Task: estimate the r2SCAN result for Al2SnS4 (I422).
Answer: calculated bandgap 2.03 eV

Task: estimate the r2SCAN+rVV10 result for NaY2I2Cl (No. 139).
Answer: calculated bandgap 0.57 eV

Task: estimate the r2SCAN+rVV10 result for BaCuAs (No. 194).
Answer: calculated bandgap 0.00 eV

Q: What does HSE06 give for Ba2SiS4 (No. 11)?
A: The calculated bandgap is 4.13 eV.

Q: What does HSE06 give for Li8Zr7N12 (No. 12)?
A: The calculated bandgap is 2.05 eV.

Q: What does HSE06 give for beta-SnF2 (P212121)?
A: The calculated bandgap is 4.21 eV.

Task: estimate the HSE06 result for HgGaSbTe (R3m).
Answer: calculated bandgap 0.23 eV

Q: What does HSE06 give for Rb2Zn2ZrSeS4 (No. 63)?
A: The calculated bandgap is 0.94 eV.

Q: What does HSE06 give for ordered InTe0.25Se0.75 (No. 160)?
A: The calculated bandgap is 1.10 eV.

Task: estimate the HSE06 result for KGaTi2O6 (No. 63).
Answer: calculated bandgap 4.86 eV

Task: estimate the HSE06 result for Lu2CoMnO6 (P21/c).
Answer: calculated bandgap 2.92 eV

Q: What does HSE06 give for LiZn2F5 (No. 63)?
A: The calculated bandgap is 6.59 eV.

Q: What does DD-RSH-CAM with spin-orbit coupling give for trigonal YOF?
A: The calculated bandgap is 8.53 eV.
In experiments on it, the band gap is 7.2 eV (powder).

Q: What does HSE06 give for InBrCl2 (P42/mnm)?
A: The calculated bandgap is 3.09 eV.

Task: estimate the HSE06 result for LiMg2AgAs2 (No. 122).
Answer: calculated bandgap 1.36 eV

Task: estimate the HSE06 result for CsLuO2 (No. 194).
Answer: calculated bandgap 4.02 eV

Q: What does HSE06 give for Cu(BF4)F2 (No. 14)?
A: The calculated bandgap is 2.57 eV.

Q: What does GW (G₀W₀@r2SCAN) give for ZnWN2 (R3m) (start: r²SCAN)?
A: The calculated bandgap is 0.46 eV.

Q: What does HSE06 give for Mg12C15H16I8Br16 (P1)?
A: The calculated bandgap is 3.27 eV.

Task: estimate the HSE06 result for Li29MgZnO(CN2)15(NH2) (No. 8).
Answer: calculated bandgap 4.92 eV

Task: estimate the r2SCANh result for BiTa7V7ReO40 (No. 8).
Answer: calculated bandgap 2.50 eV

Q: What does r2SCAN give for Cs4NiAs2 (No. 166)?
A: The calculated bandgap is 0.89 eV.

Task: estimate the revTPSS result for Ca2NF (No. 62).
Answer: calculated bandgap 1.72 eV

Q: What does HSE06 give for Lu2S3 (C2/m)?
A: The calculated bandgap is 2.71 eV.
In experiments on Lu2S3 (corundum, R-3c), the band gap is 3.18 eV.